Computed values

Mg3Y3PtPd2 (10-10) surface (P-62m, No. 189), slab thickness = 19.0 Å by HSE06 → theoretical band gap 0.00 eV
Al3NP2 (P3m1), neutral Al vacancy (site 6 of 6), 48-atom cell by HSE06 (remark: doubtful: the moment doesn't fit the electron count, so bands are partly filled on this k-mesh) → theoretical widest band gap in the vicinity of the Fermi level 0.584 eV, theoretical energy gap between occupied and unoccupied states 0.000 eV, total spin moment per cell 2 Bohr magnetons, max. atomic spin moment ms 0.445 Bohr magnetons
Au3Ag8 (C2/m, No. 12) by SevenNet-l3i5 (machine-learned potential) → lowest zone-center optical phonon frequency (negative if imaginary) 41.91 cm^-1
Ti3Fe4Ga (110) surface (P4/mmm, No. 123), slab thickness = 8.2 Å by PBEsol → net magnetization 0.33 μB/atom
Pt2Al3 (11-20) surface (P-3m1, No. 164), slab thickness = 8.4 Å by PBEsol → E_surf 1.59 J/m2
Nb5Te4 (I4/m), (110) surface, 7.3 Å film by HSE06 → theoretical band gap 0.00 eV
NbTi3O8 (C2/m, No. 12), In_Ti (site 1 of 2), substitution level 1/12 by HSE06 (remark: doubtful: the cells may differ in a second way, such as a distortion that only some of them made, so their differences needn't come from the stated change) → substitution energy E_sub 3.46 eV
Ti3AuAl2 (100) surface (Cmmm, No. 65), slab thickness = 7.8 Å by EAM (force field) → E_surf 1.11 J/m2
TiSbSe4 (C2/m, No. 12), sheet, 1-layer-thick film by r2SCAN+rVV10 → density of states within about 0.2 eV of the Fermi energy 0.374 states/eV per atom
full-Heusler ScPd2Sn by r2SCAN+SOC → cell volume per atom 17.5 A^3/atom [experimental value: volume 17.19 Å³/atom (diffraction)]
LaPdGe2Si (100) surface (I4mm, No. 107), slab thickness = 6.7 Å by r²SCAN → work function φ 3.95 eV
Mg2Pd2In3 (C2/m), (100) surface, 9.1 Å film by HSE06 → density of states within about 0.2 eV of the Fermi energy 0.298 states/eV per atom